DFT (r2SCAN) predicts that ordered Ba$_{2.5}$Sr$_{1.5}$CaZn (space group Imm2, orthorhombic) has a lattice constant a of 5.875 Å, a lattice parameter b of 5.901 Å, a lattice constant c of 33.46 Å, a volumetric mass density of 3.322 g/cm3 and a mean nearest-neighbour distance of 3.820 Å. DFT (r2SCAN) predicts that CuBaTeO$_6$ (space group P312, trigonal) has a lattice constant a of 5.140 Å, a lattice constant c of 5.785 Å, a volumetric mass density of 5.325 g/cm3 and a mean nearest-neighbour distance of 2.010 Å. DFT (r2SCAN) predicts that cesium tetrafluoroarsenite (space group C2, monoclinic) has a lattice constant a of 8.367 Å, a lattice parameter b of 4.929 Å, a lattice constant c of 6.764 Å, a volumetric mass density of 3.732 g/cm3, a mean nearest-neighbour distance of 2.029 Å and a conventional unit cell angle β of 115.1 °. r2SCAN+rVV10 predicts that V2ClI5 (space group Amm2) has a lattice constant a of 6.418 Å, a lattice parameter b of 12.14 Å, a lattice constant c of 6.880 Å, a volumetric mass density of 4.782 g/cm3 and a mean nearest-neighbour distance of 2.613 Å. r2SCAN+D3(BJ) predicts that C$_{10}$H$_4$F$_3$NO$_2$S (space group P2$_1$/c, monoclinic) (4 GPa) has a lattice constant a of 5.661 Å, a lattice parameter b of 20.97 Å, a lattice constant c of 8.123 Å, a volumetric mass density of 2.226 g/cm3, a mean nearest-neighbour distance of 1.263 Å and a minimum first-shell distance around F of 1.343 Å. Experiment gives C10H4F3NO2S (P21/c) a = 6.012 Å (single crystal, 120 K, single-crystal X-ray diffraction, on the paper's own axes). DFT (r2SCAN) predicts that Pd7PbP2 (space group I4/mmm) (-2.4% biaxial strain in the (001) plane) has a lattice constant a of 3.904 Å, a lattice constant c of 20.49 Å, a volumetric mass density of 10.79 g/cm3, a mean nearest-neighbour distance of 2.472 Å, a minimum first-shell distance around Pb of 2.761 Å and a maximum distance from Pb to its first-shell neighbors of 2.976 Å. DFT (r2SCAN) gives Ta2FeSi2 (space group P4/mbm) a lattice constant a of 5.888 Å, a lattice constant c of 4.066 Å, a volumetric mass density of 11.16 g/cm3, a mean nearest-neighbour distance of 2.401 Å, a minimum first-shell distance around Fe of 2.267 Å and a maximum distance from Fe to its first-shell neighbors of 2.267 Å. DFT (r2SCAN) predicts that Ga$_3$In$_4$As$_6$Sb (space group R3m, rhombohedral) has a lattice constant a of 4.237 Å, a lattice constant c of 72.76 Å, a volumetric mass density of 5.460 g/cm3 and a mean nearest-neighbour distance of 2.556 Å.